First-principles data

Y₄AsSb₃ in Cmmm, No. 65 was studied in DFT (PBEsol), where its formation energy equals -1.28 eV atom⁻¹.

Within SevenNet-l3i5+D3(BJ) (machine-learned potential), InCu₂BSe₄ in I4̄, No. 82 is found to have a lowest zone-center optical phonon frequency (negative if imaginary) of 49.66 cm⁻¹.

Within mBJ, MgSe in R3m (-1.6% uniaxial strain along [1-100]) is found to have a calculated energy band gap of 4.05 eV. When unstrained MgSe (zincblende, F-43m) is measured, the band gap is 4.0 eV.

Ge₆SiO₈ in F4̄3m, No. 216 was studied in MACE-MPA-0 (machine-learned potential), where its aggregate compressional wave velocity V_P equals 4.365 km s⁻¹, its shear sound speed (polycrystalline) equals 2.292 km s⁻¹ and its Debye temperature Θ_D from the average sound velocity equals 302.9 K.

Within r²SCAN+D3(BJ), Bi₃S₃O₂ in I4/mmm, No. 139 (-1.5% axial strain in the [100] direction) is found to have a V/N of 20.4 Å³/atom. In the lab, unstrained Bi3S3O2 (I4/mmm) shows a volume of 20.31 Å³/atom (diffraction).

L12 Cu₃Pd (at a pressure of 4.5 GPa) was studied in HSE06 hybrid DFT, where its V/N equals 12.4 Å³/atom. Experimentally, Cu3Pd (Pm-3m) at ambient pressure has a volume of 12.56 Å³/atom (diffraction).

Within PBEsol on HSE06 bands + SOC, TaRhSn in F-43m (+1.5% biaxial strain in the (001) plane) is found to have a hole mobility at 300 K averaged over x, y and z of 70.56 cm² V⁻¹ s⁻¹, an average hole mobility in the strained plane at 300 K of 63.36 cm² V⁻¹ s⁻¹ and a μ_h,⊥ (⊥ to strained plane, T = 300 K) of 84.95 cm² V⁻¹ s⁻¹.

Within rSCAN, PtRh in R3̄m, No. 166 is found to have a formation energy of 0.00 eV atom⁻¹.

BiInRb₂Cl₆ in R3, No. 146 was studied in LAK, where its calculated minimum direct band gap equals 2.486 eV.

Within WC, rock salt GaTe in Fm3̄m, No. 225 (-1% axial strain in the [111] direction) is found to have a density of states N(E) averaged over approximately E_F ± 0.2 eV of 0.406 states/eV per atom and an average band velocity magnitude at E_F of 11.29 10⁵ m/s.

Within PET-MAD-S 1.6 (machine-learned potential), ZnMgO₂ in R3m, No. 160 (-1% (0001) biaxial strain) is found to have a strain energy per atom of 1.812 meV/atom and an avg. in-plane stress (+ = tension) of -2.589 GPa.

Within HLE16, Zn₂Cd₂Se₃Te in Pm, No. 6 is found to have a harmonic mean of the directional hole effective masses of 0.447 m₀.